Computed values

Task: estimate the M11 result for beta-BaB2O4 (+2% [0001] uniaxial strain, lateral dimensions fixed).
Answer: computed band gap 11.58 eV
In the lab, unstrained BaB2O4 (R3c) shows a band gap of 6.2 eV (direct).

Q: What does LDA give for Ti2ReSe2Te4 [P3m1, trigonal]?
A: The computed band gap is 0.00 eV.

Task: estimate the HISS result for urea phase I (CH4N2O).
Answer: computed band gap 7.48 eV
Measurements on it find an optical gap of 6.18 eV (optical data).

Q: What does MS1 give for Pb2ZrSnO6 [Pmm2, orthorhombic] ((001) biaxial strain, ε = +2%)?
A: The computed band gap is 2.97 eV.

Task: estimate the HSE06 result for B2PAs [I-42d, tetragonal] (uniaxial strain ∥ [001]: +1.6%).
Answer: computed band gap 1.81 eV

Q: What does HSE06 give for Hg5SSeTe3 [R3m, rhombohedral] ((0001) biaxial strain, ε = +0.8%)?
A: The computed band gap is 0.00 eV.

Task: estimate the HSE06 result for YTaGe [P4/nmm, tetragonal].
Answer: computed band gap 0.00 eV

Q: What does r2SCAN give for SnCd3Se4 [P2/c]?
A: The computed band gap is 0.00 eV.

Q: What does r2SCAN give for Ta6MoW4Ru [Imm2, orthorhombic]?
A: The computed band gap is 0.00 eV.

Q: What does r2SCAN give for ScAlPAs [Cm]?
A: The computed band gap is 0.41 eV.

Task: estimate the PBEsol result for Fe5Ga [C2/m, monoclinic] (ferromagnetic order).
Answer: computed band gap 0.00 eV

Q: What does PBEsol give for BaCaMnCoO5 [I4/mmm, tetragonal] (uniaxial strain ∥ [001]: +2%)?
A: The computed band gap is 0.00 eV.

Task: estimate the HSE06+D3(BJ) result for C14H8AuSb6O2 [P-1, triclinic] (under an applied pressure of 3 GPa).
Answer: computed band gap 0.00 eV

Q: What does HSE06 give for NaScTe2 [R-3m, rhombohedral] (lattice fixed to that of NaLuTe2)?
A: The computed band gap is 1.72 eV.
Measurements on unstrained NaScTe2 (R-3m) find a band gap of 1.2 eV (powder, optical absorption).

Q: What does TASK give for SrLi2SiTe4 [I-42m, tetragonal]?
A: The computed band gap is 1.68 eV.

Task: estimate the MS-PBEl result for HfTa2W8 [C2/m, monoclinic].
Answer: computed band gap 0.00 eV